First-principles data

Formula & Symmetry & experimental value & Method & Remark & Result \\
\hline
trigonal Te & - & highest zone-centre phonon 142 cm⁻¹ (Raman) & PBEsol+D3 & without LO-TO splitting & highest zone-center phonon 128 cm⁻¹ \\
PbSnO$_3$ & Pnma, #62 & - & PW91 & doubtful: it includes the strain energy of another functional's geometry & formation energy -1.4 eV per atom \\